| compound | space group | case | method | remark | result | measured |
|---|---|---|---|---|---|---|
| La2STe2 | R-3m | - | r2SCAN+D3(BJ) | - | lowest zone-centre optic mode frequency (negative when imaginary) 42.61 cm^-1 | - |
| Al2N7Sc2Y3 | I4/mmm | - | v2-sregTM | - | m_e* 0.20 m₀ | - |
| CaMnO8S2 | C2/m | - | HSE06 | - | calculated band gap 5.95 eV | - |
| C2RhY | Amm2 | under uniaxial strain of -2% in the [010] direction | r2SCAN | - | cell parameter a 3.534 angstrom; unit cell dimension b 4.572 angstrom; lattice parameter c 6.580 angstrom; volumetric mass density 6.742 g/cm^3; mean nearest-neighbor separation 1.854 angstrom; minimum distance from Rh to its nearest neighbors 2.054 angstrom | - |
| Y2CdCu | P4/mmm | - | LDA | - | average volume per atom 22.0 Å3/atom | - |
| laitakarite (Bi4Se3) | - | +3% (0001) biaxial strain | SevenNet-0+D3(BJ) (machine-learned potential) | - | average volume per atom 30.3 Å3/atom | unstrained Bi4Se3 (R-3m): volume 30.08 Å³/atom (diffraction) |
| Se8Te3W | R-3m | at 3 GPa | rVV10 | - | lowest zone-centre optic mode frequency (negative when imaginary) 44.00 cm^-1 | - |
| Rb2SeBr4 | I4/mmm | -1% biaxial strain in the (110) plane | SG4 | - | average volume per atom 38.2 Å3/atom | - |
| Al2CuTi3 | Pm | - | r2SCAN | - | average volume per atom 15.6 Å3/atom | - |
| In4N3Sb | Pmm2 | - | r2SCAN | - | calculated band gap 0.00 eV | - |
| alpha-RbN3 | I4/mcm | - | r2SCAN+D3(BJ)-ATM | - | calculated band gap 4.73 eV | - |
| Cs2I4Se | I4/mmm | -1.5% (001) biaxial strain | HSE06 | - | calculated minimum direct energy gap 2.379 eV | - |
| Ga3Mg5Sr2 | Amm2 | - | PBEsol | - | electronic density of states near the Fermi level (within about 0.4 eV) 0.529 states/eV per atom; maximum zone-centre phonon frequency ω_max of the modelled cell 275.0 cm^-1 | - |
| Mn2S6Sn | P-3m1 | - | r2SCAN | doubtful: it includes the strain energy of another functional's geometry | E_f -0.66 eV atom⁻¹ | - |
| ordered W2.5Mo0.5Si | P-4m2 | - | PBEsol | - | average volume per atom 14.6 Å3/atom | - |
| NbSe8Te3 | C2/m | - | HSE06+D3(BJ) | - | average volume per atom 24.7 Å3/atom | - |
| C49-titanium disilicide | - | under uniaxial strain of +3% in the [001] direction | HSE06 | - | lowest zone-centre optic mode frequency (negative when imaginary) 196.4 cm^-1 | - |
| CGe2Si3 | I-4m2 | - | BLYP | - | average volume per atom 18.4 Å3/atom | - |
| AsB2P | I-42d | - | r2SCAN | - | compression modulus 156 GPa | - |
| Y6Si3TeS2 | C2/m | - | r2SCAN | - | electronic density of states near the Fermi level (within about 0.4 eV) 0.232 states/eV per atom; maximum zone-centre phonon frequency ω_max of the modelled cell 288.1 cm^-1; enthalpy of mixing ΔH_mix from the P4/mmm end members Y2SiTe and Y2SiS 9.209 meV per atom | - |
| B4InP4Sb | I-4 | - | PBEsol | without LO-TO splitting | highest optical phonon frequency at Γ 710 cm^-1 | - |
| CaI6Mg2 | C2/m | - | LDA | - | orientationally averaged effective hole mass (harmonic average) 0.556 m₀ | - |
| MgSSe2Te2Zn4 | Cm | - | r2SCAN | - | average volume per atom 25.0 Å3/atom | - |
| AsB4N2P | P3m1 | at 3 GPa | PET-OMat-S (machine-learned potential) | - | average volume per atom 9.2 Å3/atom | - |
| VWPt6 | P-6m2 | - | PET-OMat-S (machine-learned potential) | without LO-TO splitting | highest optical phonon frequency at Γ 193 cm^-1 | - |
| Ga2LaLuZr | I-4m2 | - | PET-OMat-S (machine-learned potential) | - | lowest zone-centre optic mode frequency (negative when imaginary) 61.58 cm^-1 | - |
| Al3As2AuSe2 | P-4m2 | - | v2-sregTM | - | m_e* 0.13 m₀ | - |
| CaFHO | R3m | +1.6% (0001) biaxial strain | r2SCAN | - | lattice strain perpendicular to the (0001) planes -1.015 % | - |
| GaSc2Zn | Fm-3m | - | PBEsol | without LO-TO splitting | highest optical phonon frequency at Γ 236 cm^-1 | - |
| Cd4HgSSe4 | R3m | -0.8% biaxial strain in the (0001) plane | PBEsol | without LO-TO splitting | highest optical phonon frequency at Γ 273 cm^-1 | - |
| Cu2LaSn3 | P6/mmm | using the LaCu2Ga3 cell parameters | HSE06 | without LO-TO splitting | highest optical phonon frequency at Γ 342 cm^-1 | - |
| BeMg3S2Te2 | Cm | - | r2SCAN | - | calculated band gap 2.17 eV | - |